Computed values

Calculations on LaY2AlO in P4/mmm, No. 123 with r2SCAN yield a mean Bader basin volume (La) of 24.6 Å³, a mean Bader basin volume (Y) of 19.0 Å³, a mean Bader basin volume (Al) of 38.2 Å³ and a mean Bader basin volume (O) of 12.5 Å³.
Calculations on Li2YbGeOS3 in Cm, No. 8 with r2SCAN yield a mean electron effective mass of 0.79 m_e.
With r2SCAN, we obtain for NbVW14 in Cmmm, No. 65 a width of hyperbolic range of 0.00 eV and a mean interband ε2 from 800 to 2500 nm of 27.
With r2SCAN+rVV10, we obtain for C13H14N2O3 in P21, No. 4 a nearest neighbours (C–H) of 1.08 Å, a nearest neighbours (C–O) of 1.20 Å, a nearest neighbours (C–N) of 1.29 Å and a nearest neighbours (C–C) of 1.38 Å.
With r2SCAN, we obtain for Pb2(C2O4)Cl2 in C2/m a quadrupole coupling size (O) of 7.48 MHz, a highest NQR line (O) of 2.13 MHz, a field gradient Vzz (Cl) of -3.73 ×10²¹ V/m², a field gradient's asymmetry (Cl) of 0.13, a quadrupole coupling size (Cl) of 7.37 MHz and a highest NQR line (Cl) of 3.69 MHz.
Calculations on Ac2MnSnS6 in P21/c, No. 14 with r2SCAN yield a Neel temperature of 88 K, a mean field temperature of 130 K, a Curie Weiss temperature of -226 K, a magnon bandwidth of 20 meV, a fastest magnon speed of 15 km/s and a slowest magnon speed of 5.6 km/s.
Calculations on Rb2Cu2ThSe4 in C2/m, No. 12 with r2SCAN+rVV10 yield a mean electron effective mass of 0.81 m_e.
With r2SCAN+rVV10, we obtain for Sr2CaSnN in P4/mmm an absorption of a small sphere in water (400 to 700 nm) of 9.9 μm²/μm³ and an absorption of a small sphere in water (700 to 1350 nm) of 15 μm²/μm³.
With r2SCAN+rVV10, we obtain for InSbTe2 in R-3m, No. 166 a shear modulus of 25.3 GPa, a Young's modulus of 62.6 GPa, a Poisson ratio of 0.24, a density of 6.52 g/cm³, a hydrostatic bulk modulus of 39.5 GPa and a universal anisotropy index of 3.4.
With r2SCAN, we obtain for Sr3La2Ge4 in P21/c, No. 14 a mean Bader basin volume (Sr) of 21.8 Å³, a mean Bader basin volume (La) of 25.8 Å³ and a mean Bader basin volume (Ge) of 38.3 Å³.
With r2SCAN+rVV10, we obtain for RbSn2Cl5 in I4/mcm, No. 140 a bulk over shear modulus of 1.53, a longitudinal sound speed of 2.93 km/s, a transverse sound speed of 1.73 km/s, a mean sound speed of 1.92 km/s, a Debye temperature of 188 K and a minimum lattice thermal conductivity of 0.39 W/(m K).
When ScPdSb (F-43m) is measured, the band gap is 0.23 eV. Calculations on half-Heusler ScPdSb with r2SCAN yield a r2SCAN gap without the coupling of 0.33 eV.